Formula  Symmetry  experiment  Functional  Remark  Result
intermetallic Ta4W3Al  Pmmm, #47  -  EAM (force field)  -  average volume per atom 17.2 Å³/atom
Si3Sb4  Fd-3m, #227  -  PET-MAD-S 1.6 (machine-learned potential)  -  longitudinal wave speed cL in a polycrystal 3.831 km/s; vt (polycrystal) 1.600 km/s; Debye temperature derived from elastic moduli 182.1 K
intermetallic YAgZnAl2  I4mm, #107  -  DFT-LDA  -  electronic density of states near the Fermi level (within about 0.2 eV) 0.418 states/eV per atom
Pt2SnSiS2  P21, #4  -  DFT-LDA  doubtful: it includes the strain energy of another functional's geometry  formation energy referenced to the Pca21 phases of PtSiS and PtSnS 43.64 meV/atom
InAlSe3  Cc  -  GGA-PBEsol  -  vt (polycrystal) 1.848 km/s; Debye temperature derived from elastic moduli 205.1 K
sodium beryllium antimonide (NaBeSb)  P-6m2, #187  -  r2SCAN meta-GGA  without LO-TO splitting  highest phonon wavenumber at q = 0 (without LO–TO splitting) 535 cm-1
WC-type vanadium nitride  P-6m2, #187  VN (Fm-3m): bulk modulus 267.7 GPa (film, from elastic constants measured by line-focus acoustic microscopy)  r2SCAN meta-GGA  -  bulk modulus K 356 GPa
intermetallic Zr4ZnGa  I422, #97  -  r2SCAN+SOC  -  electronic density of states near the Fermi level (within about 0.4 eV) 0.881 states/eV per atom